Simulation summary

Task: estimate the r2SCAN+D3(BJ) result for Pt₂S₆V (No. 12) (on the lattice of SnPt2S6).
Answer: mean nearest-neighbour (NN) spacing 2.405 Å and mean V-site bond distance (CN = 6) 2.426 Å

Q: What does WC+SOC give for γ-MoC (P-6m2) (+1% biaxial strain in the (0001) plane)?
A: The N(E) within ~0.2 eV of E_F is 0.221 states/eV per atom and the average band velocity magnitude at E_F is 5.549 10⁵ m/s.

Task: estimate the r²SCAN result for BrLiSZn (No. 156).
Answer: computed band gap E_g 3.07 eV

Task: estimate the r²SCAN result for CaGa₂NiPt (No. 119).
Answer: mean atomic volume 17.5 Å3/atom

Task: estimate the r²SCAN result for NiPd₂Sn (No. 225).
Answer: N(E) within ~0.2 eV of E_F 0.559 states/eV per atom and average band velocity magnitude at E_F 6.214 10⁵ m/s

Q: What does WC give for Bi₂CsF₇ (No. 65)?
A: The m_h* (harmonic average over directions) is 0.752 m₀.

Task: estimate the r²SCAN result for O₆RuSrTe (No. 149) (-1.6% uniaxial strain along [0001]).
Answer: magnetic moment 0.22 Bohr magnetons per atom

Experimentally, TiO2 (TiO2 (B), C2/m) has a band gap of 3.0 eV (n-type).
Task: estimate the DFT-LDA result for O₂Ti(B) (No. 12) (+0.5% uniaxial strain along [010]).
Answer: computed band gap E_g 2.69 eV

Q: What does MACE-MPA-0 (machine-learned potential) give for AuCuS (No. 63)?
A: The isotropic shear modulus μ (Hill approximation) is 18.46 GPa, the Hill-averaged Young's modulus is 49.65 GPa, the VRH Poisson's ratio is 0.345, the v_L (polycrystal) is 3.042 km s⁻¹, the transverse elastic wave velocity in the polycrystal is 1.480 km s⁻¹ and the Θ_D (elastic) is 184.8 K.

Task: estimate the GGA-PBEsol result for ordered In₂CS₀.₅Se₀.₅ (No. 82).
Answer: bulk elastic modulus 83 GPa

Q: What does HSE give for Fe₈Pd (No. 139)?
A: The computed band gap E_g is 0.00 eV.

Q: What does GGA-PBEsol give for CsPbBr3 (I4/mcm) (+1.6% biaxial strain in the (110) plane, other dimensions held)?
A: The E(ε) − E(0) is 3.362 meV/atom and the direction-averaged in-plane stress σ_ip (positive for tension) is 0.823 GPa.

Q: What does PET-OMat-S (machine-learned potential) give for Co3Ni (Pm-3m) (at 6 GPa)?
A: The mean atomic volume is 10.5 Å3/atom.

Experimentally, unstrained NbS2 (2H, P63/mmc) has a band gap of 0 eV (a metal, no gap).
Q: What does HSE06+D3(BJ) give for 3R-NbS₂ (-0.5% biaxial strain in the (0001) plane)?
A: The computed band gap E_g is 0.00 eV.

Task: estimate the r²SCAN result for BaP₂V₂ (No. 139).
Answer: room-temperature resistivity 47.6 μΩ cm

Q: What does GGA-PBEsol give for LaYInAl (F-43m) (on the lattice of LaYInZn)?
A: The lowest zone-centre optic mode frequency (negative when imaginary) is 128.9 cm-1.

Experiment gives PW (Pnma) a volume of 14.39 Å³/atom (diffraction).
Task: estimate the PET-OMAD-S (machine-learned potential) result for PW (No. 187).
Answer: mean atomic volume 14.2 Å3/atom

Q: What does GGA-PBEsol give for AgNaS (No. 216)?
A: The lowest zone-centre optic mode frequency (negative when imaginary) is 103.3 cm-1.

Task: estimate the r²SCAN result for C₅NbSi₄ (No. 44).
Answer: E_f -0.13 eV per atom

Task: estimate the PET-OMAD-S+D3(BJ) (machine-learned potential) result for AsGeInS (No. 156).
Answer: mean atomic volume 23.1 Å3/atom

Q: What does GGA-PBEsol give for ordered In₀.₅Al₀.₅Sb (No. 10) (remark: without LO-TO splitting)?
A: The highest Γ-point phonon frequency is 244 cm-1.

Q: What does r²SCAN give for CoCu₂NPd (No. 123) (-1.5% biaxial strain in the (001) plane)?
A: The a-axis lattice constant is 3.854 Å, the length of lattice vector c is 3.759 Å, the mass density is 9.115 g cm⁻³, the mean nearest-neighbour (NN) spacing is 2.061 Å, the shortest N nearest-neighbour distance is 1.879 Å and the maximum distance from N to its first-shell neighbors is 1.927 Å.

Task: estimate the HSE result for As₂EuMg₂ (No. 164) (-1.5% biaxial strain in the (0001) plane, other dimensions held).
Answer: highest spin moment of any atom 6.963 μ_B, E(ε) − E(0) 4.926 meV/atom and direction-averaged in-plane stress σ_ip (positive for tension) -2.205 GPa

Task: estimate the HSE result for AgBiCu₂ (No. 59).
Answer: N(E) within ~0.2 eV of E_F 0.245 states/eV per atom